Computed values

Calculations on Co4MoNb in F-43m with MACE-MPA-0 (machine-learned potential) yield an incompressibility of 212 GPa.
With r2SCAN meta-GGA, we obtain for O6SnTi2 in C222 an average volume per atom of 20.9 Å3/atom.
Calculations on MoS8TaW2 in Pmm2 (ε_[100] = -2%, uniaxial) with rev-vdW-DF2 yield an average volume per atom of 18.0 Å3/atom.
With DFT (PBEsol), we obtain for InP (ε_[110] = -1.5%, uniaxial) (remark: without LO-TO splitting) a maximum zone-center phonon frequency (no LO-TO splitting) of 299 cm⁻¹. Measurements on unstrained InP (zinc blende (B3), F-43m) find a highest zone-centre phonon of 306.9 cm⁻¹ (confocal micro-Raman).